DFT results

compound & symmetry & system & functional & remark & result & expt. \\
\hline
ordered W0.5Mo0.5S3 & Amm2 & - & DFT-PBE & doubtful: it includes the strain energy of another functional's geometry & ΔEf -0.14 eV per atom & - \\
SnHfO4 & P-421m & uniaxially strained by -3% along [110] & r2SCAN+rVV10 & - & directional harmonic mean hole mass ⟨1/mh*⟩⁻¹ 1.691 m_0 & - \\
ordered Ga0.5Al0.5NO4 & C2 & - & HSE06@PBE & - & computed Eg (direct) 6.274 eV & - \\
ordered Mg0.25Cd0.25Zn0.5S & P3m1 & uniaxially strained by -1.5% along [0001] & DFT-PBEsol & - & average lateral strain 0.464 % & - \\
triclinic BiTaO4 & - & under an applied pressure of 5 GPa & DFT (LDA) & - & computed Eg (direct) 2.697 eV & BiTaO4 (P-1) at ambient pressure: band gap 2.77 eV (powder, UV-visible diffuse reflectance) \\
PbZrO3 & Amm2 & - & HSEsol & - & computed band gap 3.61 eV & - \\
GaAl2N3 & P63mc & - & r2SCAN+rVV10 & doubtful: it includes the strain energy of another functional's geometry & ΔEf -1.40 eV per atom & - \\
MoVP2I2 & P-6m2 & under an applied pressure of 0.5 GPa & rev-vdW-DF2 & - & atomic volume 23.5 Å³/atom & - \\
InSe & R3m & under an applied pressure of 1.5 GPa & HSE06@PBE & - & computed band gap 0.97 eV & InSe (layered bulk crystal, polytype not specified, R3m) at ambient pressure: band gap 1.35 eV (optical transmission) \\
FeIr3 & Pm-3m & - & DFT-PBE & not the ground state & density of states within about 0.2 eV of the Fermi energy 1.235 states/eV per atom; average Fermi velocity 2.971 10⁵ m/s; spin polarization ratio near the Fermi energy 33.94 %; maximum local spin moment 2.736 μ_B & - \\
ordered Sn0.4Si0.1Ge0.5 & Imm2 & - & r2SCAN+D3(BJ)-ATM & - & density of states within about 0.2 eV of the Fermi energy 0.050 states/eV per atom & - \\
ordered Zr0.25Ti0.75Si0.5Ge0.5 & Pmmm & - & DFT-PBE & - & ΔEf -0.48 eV per atom & - \\
ZnGaAlO4 & R3m & shear strain of +3.38% between the [11-20] and [1-100] directions & DFT-PBEsol & - & mean NN distance 1.917 angstrom; shortest Ga–neighbor distance in the first coordination shell 1.804 angstrom; longest Ga bond length in the first coordination shell 2.051 angstrom & - \\
PdNiGeSi & Pmn21 & - & DFT-PBE & - & density of states within about 0.2 eV of the Fermi energy 0.281 states/eV per atom & - \\
TiP2S6 & Fdd2 & - & DFT-PBEsol & - & ΔEf -0.61 eV per atom & - \\
Pb6SSe3Te2 & Pm & - & DFT-PBEsol & doubtful & directional harmonic mean hole mass ⟨1/mh*⟩⁻¹ 0.101 m_0 & - \\
C15 MgZn2 & Fd-3m & - & DFT-PBE & - & DOS at EF 0.249 states/eV per atom & - \\
CdZn2S3 & R3 & +1% biaxial strain in the (0001) plane & Stillinger-Weber (force field) & - & E_strain 2.055 meV per atom; average of the two in-plane principal stresses (tension taken as positive) 1.528 GPa & - \\
PtReSe2Te2 & Pm & - & rev-vdW-DF2 & - & computed band gap 0.00 eV & - \\
SnSe & - & sheet, on the lattice of GeSe & r2SCAN+rVV10 & - & computed Eg (direct) 1.453 eV & - \\
LiO & P42/mmc & lattice fixed to that of AgO & DFT (LDA) & without LO-TO splitting & highest Γ-point phonon frequency 352 cm^-1 & unstrained LiO (P63/mmc): highest zone-centre phonon 790 cm⁻¹ (powder, Raman) \\
HfTi2TaSi4 & Pmmm & - & DFT-PBE & - & density of states within about 0.2 eV of the Fermi energy 0.580 states/eV per atom & - \\
Fe3Pt2Ni3 & Pmmm & biaxial ε∥ = +1%, (010) plane & EAM (force field) & - & E_strain 0.821 meV per atom; average of the two in-plane principal stresses (tension taken as positive) 1.073 GPa & - \\
Ta2CrC3 & Immm & - & DFT-PBE & - & ΔEf -0.37 eV per atom & - \\